Calculated properties

compound & space group & system & lab value & functional & remark & E_form [eV/atom] \\
\hline
Pb2ScBiO6 & Fm-3m & - & - & HSE06 & - & -1.59 \\
monoclinic SnGe7SeTe7 & Cm & - & - & PBEsol & - & -0.13 \\
trigonal SrCl2 & P-3m1 & - & SrCl2 (Fm-3m): formation enthalpy = -829 kJ/mol, or -2.86 eV/atom (298 K) & PET-OMAD-S+D3(BJ) (machine-learned potential) & - & -2.59 \\
orthorhombic NiGeF4 & Pmn21 & - & - & PBEsol & - & -1.72 \\
triclinic C16H48Ge4In2P2 & P-1 & - & - & r²SCAN+D3(BJ) & - & -0.17 \\
monoclinic Ta3Nb2VAs3P3 & C2 & - & - & rSCAN & doubtful: it includes the strain energy of another functional's geometry & -0.83 \\
Mn2AgSnS4 & I-4 & - & - & PBEsol & - & -0.37 \\
monoclinic Mg4Pd6SnPb & C2/m & - & - & PBEsol & - & -0.63 \\
orthorhombic ZnAs2 & Pna21 & - & ZnAs2 (P21/c): formation enthalpy = -73.61 kJ/mol (emf of a molten-salt cell) & PBEsol & - & -0.10 \\
trigonal Sb3Al5N7P & P3m1 & - & - & PET-OMAD-S (machine-learned potential) & - & -0.54 \\
rhombohedral Ag2F3 & R-3c & input structure in space group R-3c & - & AM05 & doubtful: it includes the strain energy of another functional's geometry & -0.96 \\
MnFe3 & P63/mmc & - & - & AM05 & doubtful: it includes the strain energy of another functional's geometry & -0.07 \\
tetragonal MnFe3Co & I4mm & - & - & HSE06 & doubtful: it includes the strain energy of another functional's geometry & 0.10 \\
rhombohedral CdAl2SiO6 & R3 & - & - & TPSS & doubtful: it includes the strain energy of another functional's geometry & -2.47 \\
orthorhombic Ta5Sn & Cmmm & - & - & PBEsol & - & -0.04 \\
cubic Cu7Ag & Fm-3m & - & - & LDA & doubtful: it includes the strain energy of another functional's geometry & 0.09 \\